Simulation summary

Within r²SCAN, rhombohedral IrTe<sub>3</sub> in R-3c is found to have a volume of 25 Å³ per atom.
When Ni2Lu (Fd-3m) is measured, the volume is 14.69 Å³/atom (diffraction). Ni<sub>2</sub>Lu Laves phase was studied in r²SCAN, where its volume equals 14 Å³ per atom.
Within r²SCAN, BaMnBeP2 in P42/mmc is found to have a volume of 20 Å³ per atom.
Measurements on Pb3Au (I-42m) find a volume of 26.27 Å³/atom (diffraction). tetragonal Pb<sub>3</sub>Au in I-42m was studied in r²SCAN, where its volume equals 28 Å³ per atom.
Within GGA-PBE, Al2Zr2O5S2 in I4/mmm is found to have a volume of 13 Å³ per atom.
Within GGA-PBE, cubic perovskite CoMgH<sub>3</sub> is found to have a volume of 7 Å³ per atom.
Within r2SCANh, Ag5Cu3S4 in P2/m is found to have a volume of 20 Å³ per atom.
Within r²SCAN, orthorhombic NiCaO<sub>3</sub> in Pnma is found to have a volume of 11 Å³ per atom.